First-principles data

crystal, space group, case, measured, method, atomic volume [Å³/atom]
monoclinic NbLaO4, No. 4, -, NbLaO4 (C2/c): volume 13.85 Å³/atom (diffraction), PBEsol, 12.9
cubic LiGa3, No. 221, -, -, PET-OMAD-S (machine-learned potential), 15.9
orthorhombic NbTaP2, No. 44, -0.5% biaxial strain in the (010) plane, -, PET-OMat-S (machine-learned potential), 16.0
ScAl3N4, Cm, -, -, r2SCAN, 11.3
monoclinic NiFeB2, No. 11, -0.8% uniaxial strain along [001], -, PBEsol, 7.7
orthorhombic Cd3MgSe4, No. 38, +1.5% uniaxial strain along [100], -, MACE-MPA-0+D3(BJ) (machine-learned potential), 28.3
monoclinic NiPtCo2Ge8, No. 12, +0.8% biaxial strain in the (001) plane, -, PET-OMat-S (machine-learned potential), 16.1
Ni2PtCuAl2, P-4m2, at 10 GPa, -, PBEsol, 14.1
monoclinic VZnSr3O6, No. 9, -, -, PBE+U, 13.9
cubic CdAuMg2, No. 225, -, -, SevenNet-0 (machine-learned potential), 19.3
NiSi2, Fm-3m, -, volume 13.17 Å³/atom (diffraction), PBE, 13.6
tetragonal Bi6TlIn5, No. 115, -, -, PBEsol, 29.2
hexagonal Pt2Si, No. 194, -, Pt2Si (I4/mmm): volume 15.49 Å³/atom (diffraction), PBE, 15.2
Ruddlesden-Popper ZrSr2O4, No. 139, +0.8% biaxial strain in the (001) plane, -, r2SCAN, 15.7
W2SSe3, P3m1, -0.75% uniaxial strain along [1-100], -, GFN1-xTB (tight binding), 18.2
orthorhombic Ti4HfN5, No. 71, at 8 GPa, -, PBE, 9.8